First-principles data

When monoclinic Cu2AlGaO4 (P2/c) ((2,2) superlattice) is calculated with HSE06, the formation energy is -1.80 eV/atom. We ran PET-MAD-S 1.6+D3(BJ) (machine-learned potential) on a two-dimensional (2D) nanosheet of Sc2Se3 (2L, θ = 0°, Se aligned over a deeper Se atom) and found that its adhesion energy between the two layers is 0.343 J m⁻². When LuVCo4 (F-43m) is calculated with LDA, the electronic density of states near the Fermi level (within about 0.4 eV) is 1.620 states/eV per atom and the highest spin magnetic moment among all atomic sites is 0.000 Bohr magnetons. When orthorhombic HfO2 (Pmn2_1) is calculated with PET-OMat-S+D3(BJ) (machine-learned potential), the V/N is 11.1 Å^3/atom. Experiment gives HfO2 (P21/c) a volume of 11.53 Å³/atom (diffraction). When tetragonal Y2ZnAl (P4/mmm) is calculated with mBEEF, the electronic density of states near the Fermi level (within about 0.4 eV) is 0.541 states/eV per atom. When orthorhombic Ti2Ir2SiGe (Pmn2_1) is calculated with r2SCAN, the electronic density of states near the Fermi level (within about 0.4 eV) is 0.628 states/eV per atom. We ran HSE06 on tetragonal Hf2Fe2Ir2AlGa (P-4m2) ((2,2) superlattice) and found that its density is 13.63 g/cc, its average distance from each atom to its closest neighbor is 2.653 Å, its cell length a is 4.340 Å, its c-axis length is 12.28 Å, its average nearest-neighbor distance around Ga (CN = 8) is 2.663 Å and its average nearest-neighbor distance around Al (CN = 8) is 2.653 Å. We ran mBEEF on orthorhombic La4Au3Ga (Pmm2) (remark: doubtful: it includes the strain energy of another functional's geometry) and found that its formation energy is -0.87 eV/atom. When tetragonal Cu2PdAuSn2 (I4mm) ((1,1) superlattice) is calculated with optB88-vdW, the electronic density of states near the Fermi level (within about 0.4 eV) is 0.328 states/eV per atom. We ran vdW-DF-cx on tetragonal RuCoCuAl (P4mm) and found that its total magnetic moment per atom is 0.32 μB per atom. When monoclinic LaGaTeSe (Pm) ((2,2) superlattice) is calculated with MACE-MPA-0 (machine-learned potential), the formation energy is -1.23 eV/atom. We ran HSE06 on AgCdInS3 (Cm) and found that its average nearest-neighbor distance around Ag (CN = 4) is 2.574 Å. We ran PBEsol+SOC on tetragonal CeSeCl (P4/nmm) and found that its calculated electronic band gap is 0.00 eV. When hexagonal Ni3Sb (P6_3/mmc) is calculated with PBEsol, the V/N is 12.4 Å^3/atom. In the lab, Ni3Sb (Pmmn) shows a volume of 13.02 Å³/atom (diffraction). When monoclinic TaNbSe2S2 (Pm) ((2,2) superlattice) is calculated with HSE06+D3(BJ) (remark: doubtful: this method may have relaxed the cell to another structure than the given one), the electronic density of states near the Fermi level (within about 0.4 eV) is 0.380 states/eV per atom. When HfZrNi4Si4 (Cmme) (2 + 2 superlattice) is calculated with MACE-MPA-0 (machine-learned potential), the G_VRH is 79.50 GPa, the Hill-averaged Young's modulus is 204.6 GPa, the ν_H is 0.286, the polycrystalline P-wave velocity is 5.961 km s⁻¹, the v_t (polycrystal) is 3.261 km s⁻¹ and the Debye temperature derived from elastic moduli is 452.4 K. We ran EAM (force field) on trigonal ordered Mo0.5W0.5Al5 (P321) ((2,2) superlattice) and found that its V/N is 17.0 Å^3/atom. We ran r²SCAN+rVV10 on trigonal HfNbSe2Te2 (P3m1) and found that its incompressibility is 33 GPa. When B2 MgLi (Pm-3m) is calculated with MACE-MPA-0 (machine-learned potential), the formation energy is -0.06 eV/atom. When LiSmTeSe (R3m) (1 + 1 superlattice) is calculated with PET-OMat-S (machine-learned potential), the G_VRH is 16.52 GPa, the Hill-averaged Young's modulus is 42.81 GPa, the maximum phonon frequency at Γ (simulation cell) is 215.3 cm-1, the ν_H is 0.296, the polycrystalline P-wave velocity is 3.194 km s⁻¹ and the v_t (polycrystal) is 1.720 km s⁻¹. When cubic perovskite SrSiO3 is calculated with BEEF-vdW, the V/N is 10.1 Å^3/atom. Measurements on SrSiO3 (C2/c) find a volume of 14.87 Å³/atom (293 K, diffraction). When Rb2MnBr2Cl2 (I4/mmm) (1 + 1 superlattice) is calculated with LDA (remark: not the ground state), the incompressibility is 30 GPa. When monoclinic Mg4Ag6InHg (P2/m) ((1,1) superlattice) is calculated with PBEsol, the V/N is 18.0 Å^3/atom. We ran HSE06 on tetragonal BaLi2O2 (I4_1/amd) and found that its formation energy is -2.02 eV/atom.